DFT results

[vdW-DF-cx] ordered Zn0.5Cd0.5P2 (space group Pc), [010]–[001] shear strain: +1.5%: theoretical minimum vertical band gap = 1.682 eV
[vdW-DF2] PtAg3 (space group Pm-3m): average volume per atom = 19 A^3/atom
[HSE06] CaHfGeO5 (space group C2/c): theoretical energy band gap = 5.7 eV
[PBEsol] PbCd4Te4Se (space group Imm2): average volume per atom = 35 A^3/atom
[HSE06] Ni2Cu (space group P-3m1): theoretical energy band gap = 0.0 eV
[r2SCAN] SrO2 (space group Immm): average volume per atom = 15 A^3/atom; vs measured: SrO2 (I4/mmm): volume 13.76 Å³/atom (diffraction)
[TASK] TiHfNbIr (space group F-43m): average DOS within approximately ±0.2 eV of the Fermi level = 1.000 states/eV per atom, average Fermi velocity = 3.911 10⁵ m/s
[PBEsol] NiPdSi4 (space group P4/mmm): average volume per atom = 14 A^3/atom
[r2SCAN] hexagonal MoP, (0001) plane strained biaxially by +1%: ρ(300 K) = 12 micro-ohm cm
[PET-MAD-S 1.6 (machine-learned potential)] SrMg2AsP (space group P3m1), 1 + 1 superlattice: average volume per atom = 24 A^3/atom
[r²SCAN+SOC] TiIrGeSi (space group P4mm): average DOS within approximately ±0.2 eV of the Fermi level = 0.528 states/eV per atom, average Fermi velocity = 3.790 10⁵ m/s
[r2SCAN] ordered InAs0.2Sb0.8 (space group I-4) (remark: without LO-TO splitting): highest Γ-point phonon frequency = 203 cm⁻¹
[r2SCAN] Mg2CdZn3O6 (space group P3m1): cell length a = 3.050 Å, unit cell dimension c = 15.05 Å, crystal density = 6.205 g/cm3, mean nearest-neighbour distance = 2.140 Å, shortest bond length from Zn to its first coordination sphere = 2.127 Å, first-shell Zn bond distance (max.) = 2.154 Å
[r2SCAN] Ga4Al2Sb5As (space group C222): enthalpy of formation = 0.1 eV atom⁻¹
[r²SCAN+rVV10+SOC] PbYAgS2Se (space group Cmcm): directionally averaged hole effective mass (harmonic mean) = 1.062 m0
[PBEsol] KSrCO3F (space group P-6m2): B0 = 49 GPa